Task: estimate the r2SCANh+SOC result for rhombohedral Ag₈SF₆ (R3̄).
Answer: mean atomic volume 16.0 Å3/atom

Q: What does MS-B86bl give for rhombohedral ordered AlP₀.₅Sb₀.₅ (R3m) (under 4 GPa pressure)?
A: The mean atomic volume is 23.8 Å3/atom.

As measured, SrBi2O6 (P-31m) has a volume of 15.77 Å³/atom (diffraction).
Task: estimate the PBEsol result for SrBi2O6 (P-31m).
Answer: mean atomic volume 16.0 Å3/atom

Task: estimate the MACE-MPA-0 (machine-learned potential) result for trigonal V₂Ru (P3̄m1).
Answer: mean atomic volume 13.5 Å3/atom

Q: What does OFR2 give for cubic IrRhCdIn (F4̄3m)?
A: The mean atomic volume is 16.3 Å3/atom.

Q: What does r2SCAN+rVV10 give for orthorhombic SiTe (Cmc2₁)?
A: The mean atomic volume is 28.7 Å3/atom.

Q: What does HSE06 give for CuIn2PSe2 (I-4m2) (at 4 GPa)?
A: The mean atomic volume is 23.7 Å3/atom.

Task: estimate the HSE06 result for cubic ordered MgTe₀.₂₅Se₀.₇₅ (Pm3̄m) (ε_biax = +1% in the (111) plane).
Answer: mean atomic volume 22.2 Å3/atom

Task: estimate the WC result for trigonal Cd₃SnS₂Te₂ (P3m1) (under 6 GPa pressure).
Answer: mean atomic volume 27.2 Å3/atom

Task: estimate the r2SCAN+D3(BJ) result for monoclinic V₂PtS₄Se₂ (C2/m).
Answer: mean atomic volume 18.8 Å3/atom

In the lab, SrSiO3 (C2/c) shows a volume of 14.87 Å³/atom (293 K, diffraction).
Task: estimate the PET-OMat-S (machine-learned potential) result for rhombohedral SrSiO₃ (R3̄).
Answer: mean atomic volume 12.0 Å3/atom

Task: estimate the r2SCAN+rVV10 result for tetragonal Sc₄Nb₄SnGe₃ (I4mm).
Answer: mean atomic volume 19.5 Å3/atom

Q: What does HSE06 give for hexagonal PdPtGe (P6₃mc)?
A: The mean atomic volume is 15.8 Å3/atom.

Q: What does r2SCAN give for cubic LiAu₂Si (Fm3̄m)?
A: The mean atomic volume is 15.1 Å3/atom.

Q: What does PBEsol give for HfSc5Ru4Ga2 (I4/mmm)?
A: The mean atomic volume is 16.7 Å3/atom.

Q: What does r2SCAN give for In5P2As3 (Cm) (at 6 GPa)?
A: The mean atomic volume is 25.2 Å3/atom.

Task: estimate the r2SCAN result for cubic Fe₅Al₃ (Im3̄m).
Answer: mean atomic volume 12.5 Å3/atom

Q: What does LDA give for N (Immm) (at 3 GPa)?
A: The mean atomic volume is 13.4 Å3/atom.

Q: What does r2SCAN give for tetragonal ScNbGe (P4/nmm)?
A: The mean atomic volume is 19.0 Å3/atom.

Task: estimate the r2SCAN+rVV10 result for orthorhombic CaSn₂Pb₂S₅ (Imm2).
Answer: mean atomic volume 24.9 Å3/atom

Q: What does r2SCAN+SOC give for tetragonal MgCdPt₂In₂ (P4̄m2)?
A: The mean atomic volume is 21.3 Å3/atom.

Task: estimate the SG4 result for HfAlSi (P-62m).
Answer: mean atomic volume 16.2 Å3/atom

Q: What does PBEsol give for rhombohedral Sn₂Ge₂STe₃ (R3m) (ε_biax = +3% in the (0001) plane)?
A: The mean atomic volume is 27.5 Å3/atom.

Experiment gives SrAg5 (P6/mmm) a volume of 21.29 Å³/atom (diffraction).
Q: What does mBEEF give for cubic SrAg₅ (F4̄3m)?
A: The mean atomic volume is 21.2 Å3/atom.